[DFT-r2SCAN] Y₂Fe₁₇ in R3̄m, rhombohedral: density of states within about 0.4 eV of the Fermi energy = 0.588 states/eV per atom, spin polarization near the Fermi level = -41.32 %, largest on-site spin moment = 2.706 μ_B [measured: ordered moment 1.94 μB (for Fe, 10 K, neutron powder diffraction)]
[optB88-vdW] In₃Se₂S in Immm, orthorhombic (remark: doubtful: it includes the strain energy of another functional's geometry): enthalpy of formation = -0.5 eV atom⁻¹
[DFT-r2SCAN] IrPt2AgO6 in R3: enthalpy of formation = -0.4 eV atom⁻¹
[WC] TaPd in P4/nmm, tetragonal, +2% uniaxial strain along [100]: density of states within about 0.2 eV of the Fermi energy = 0.581 states/eV per atom, ⟨vF⟩ = 4.296 10⁵ m/s
[DFT-r2SCAN] SnS₂, isolated sheet, +2.4% biaxial strain in its plane (remark: without LO-TO splitting): highest optical phonon frequency at Γ = 344 cm-1
[WC] PdF2-type NiF2 in Pa-3, spins tetrahedral: largest on-site spin moment = 1.618 μ_B, relative energy E_rel (ferromagnetic start = 0) = -38.29 meV per Ni atom [measured: NiF2 (rutile, P42/mnm): ordered moment 2 μB (for Ni)]
[DFT-HSE06] VPtGa in Cmcm, orthorhombic, -1.5% uniaxial strain along [010]: net spin moment = 0.0 Bohr magnetons per atom
[DFT-PBEsol] Ta₂W₃Ti₂ in R3̄m, rhombohedral, on the lattice of Ta2W3Mo2: density of states within about 0.2 eV of the Fermi energy = 1.222 states/eV per atom, shear modulus (VRH average) = 69.16 GPa, Young's modulus E in the Hill approximation = 188.3 GPa, single-crystal elastic constant C11 = 322.9 GPa, single-crystal elastic constant C12 = 172.9 GPa, single-crystal elastic constant C13 = 184.1 GPa
[WC] Ti2AuAl in I4/mmm, on the lattice of Hf2AuAl: density of states within about 0.2 eV of the Fermi energy = 1.034 states/eV per atom, ⟨vF⟩ = 2.904 10⁵ m/s, spin polarization near the Fermi level = -3.02 %, largest on-site spin moment = 0.568 μ_B
[DFT (LDA)] Co₃Ni in P6̄m2, hexagonal, +0.5% biaxial strain in the (0001) plane: density of states within about 0.2 eV of the Fermi energy = 1.002 states/eV per atom, ⟨vF⟩ = 2.931 10⁵ m/s, spin polarization near the Fermi level = -60.55 %, largest on-site spin moment = 1.526 μ_B, E(ε) − E(0) = 0.817 meV atom⁻¹, mean biaxial stress (tension positive) = 2.449 GPa
[PET-MAD-S 1.6 (machine-learned potential)] Pb₂MoWO₈ in I4̄, tetragonal: single-crystal elastic constant C44 = 22.34 GPa, νH = 0.356, longitudinal acoustic velocity (polycrystalline average) = 3.682 km/s, transverse wave speed cT in a polycrystalline solid = 1.739 km/s, θD^el = 236.6 K
[DFT-r2SCAN] HfZrTa₂NbC₅ in Imm2, orthorhombic, -1.5% biaxial strain in the (001) plane: volume = 11 Å3/atom
[optB88-vdW] YSc₂AlN₄ in Cm, monoclinic (remark: doubtful: it includes the strain energy of another functional's geometry): enthalpy of formation = -2.0 eV atom⁻¹
[r²SCAN+D3(BJ)] ZrSeTe in C2/m, monoclinic: density of states within about 0.4 eV of the Fermi energy = 0.149 states/eV per atom
[WC] NbWTe4, sheet: WF = 5.0 eV
[DFT-r2SCAN] Y4IrTe3 in Cmmm, Imma order: mass density = 6.729 g/cm3, average nearest-neighbour interatomic distance = 2.930 Å, a-axis length = 8.843 Å, length of lattice vector b = 12.31 Å, lattice parameter c = 4.219 Å